First-principles data

Calculations on O-site Br (next to 1 Te) in γ-TeO2 (P212121) (1 out of 16) with r2SCAN yield a net spin magnetisation per cell of 1 μB and a largest on-site spin moment of 0.387 μB.

Calculations on HgZn2SSe2 (Imm2) with HSE06 yield a calculated energy gap of 1.38 eV.

Calculations on Y2Ru2O7 pyrochlore with HSE06 yield a mean density of states in a window of roughly ±0.4 eV centred on E_F of 0.013 states/eV per atom and a largest on-site spin moment of 1.406 μB. Experimentally, it has an ordered moment of 1.36 μB (cubic pyrochlore, for Ru, neutron powder diffraction).

Calculations on Ag2Fe2Rh8Al3Ga (I4/mmm) with PBEsol yield a volume per atom of 13.7 Å³/atom.

With PBEsol, we obtain for BaCaSb (P4/nmm) a volume per atom of 35.6 Å³/atom.

Calculations on Ba2InO3Br (P4/nmm) with N12-SX yield a calculated lowest direct band-gap energy E_dir of 3.913 eV.

With r2SCAN, we obtain for a (0001)-oriented Pu2TaRh9 surface (P-3m1) (t_film = 13.6 Å) (remark: doubtful) a mean density of states in a window of roughly ±0.2 eV centred on E_F of 1.825 states/eV per atom.

Calculations on a neutral Ge vacancy (site 2 of 3) in Ti3Nb3Ge4 (Amm2) (40-site supercell, all Δμ = 0 relative to the elemental phases) with PBEsol yield an energy of formation of 3.09 eV.

With LDA, we obtain for a sheet of Ge2SnF8 a valence band maximum below the vacuum level of 7.50 eV.

Calculations on AgZnInSe3 (Cm) with PBEsol yield a volume per atom of 25.6 Å³/atom.

With HSE06, we obtain for Si substituting for Ge in BaMg2AgGe (I4mm) (1 in 5) a mean density of states in a window of roughly ±0.4 eV centred on E_F of 0.364 states/eV per atom.

Calculations on Nb2IrCo3 (P63/mmc) with HSE06 (remark: doubtful: it includes the strain energy of another functional's geometry) yield an enthalpy of formation of 0.13 eV per atom.

With HSE06, we obtain for a (100)-oriented VCr8 surface (I4/mmm) (t_film = 8.5 Å) (remark: doubtful: it includes the strain energy of another functional's geometry) a surface energy of 4.14 J m⁻².

With HSE06, we obtain for a neutral O vacancy (site 2 of 4) in ZnV2O4 (R3m) (28 atoms per supercell) (remark: doubtful) a calculated largest energy gap near the Fermi level of 1.526 eV.

With r2SCAN+D3(BJ)-ATM, we obtain for Ge-site Al in a sheet of GeGaSbSe (1 out of 9) (remark: doubtful) a work function of 5.14 eV.

With r2SCAN+D3(BJ), we obtain for Ge substituting for In (site 4 of 8) in In4TeSe2S (Pm) (1 in 16) a substitutional energy of 1.84 eV.

With HSE06, we obtain for a (110)-oriented K2PdF4 surface (C2/m) (t_film = 5.0 Å) a calculated energy gap of 4.22 eV.

Calculations on a neutral Ir vacancy in W2IrCo (P4/mmm) (32-atom cell) with r2SCAN yield a mean outward relaxation of the nearest neighbours around the defect of -0.038 Å and a maximum host-atom displacement Δr_max of 0.087 Å.

Calculations on HfSb2 (I4/mcm) with sX-LDA yield a calculated energy gap of 0.00 eV.

With r2SCAN, we obtain for a (110)-oriented CaPtP surface (Pmc21) (t_film = 3.8 Å) an average nearest-neighbour interatomic distance of 2.425 Å, a slab thickness between the outermost nuclei of 3.248 Å and a minimum atomic pair distance r_min of 2.270 Å.

With PBEsol, we obtain for S-site Te (2-fold site) in CuPS3 (P42/mnm) (1 out of 24) a substitutional energy of 0.79 eV.

With r2SCAN, we obtain for a neutral N vacancy in Z-phase NbCrN (24-site supercell, all Δμ = 0 relative to the elemental phases) an energy of formation of 2.93 eV.

Calculations on a (010) slab of RuIrCo3 (thickness ≈ 7 Å, indices referred to the ordered cell, Rh substituted for the outermost Co) with r2SCAN yield a mean density of states in a window of roughly ±0.2 eV centred on E_F of 1.260 states/eV per atom, a spin polarization near the Fermi level of -9.24 % and a largest on-site spin moment of 2.048 μB.

Calculations on a (010)-oriented ZrNb2C3 surface (Immm) (t_film = 6.8 Å) with PBEsol yield a work function of 3.44 eV.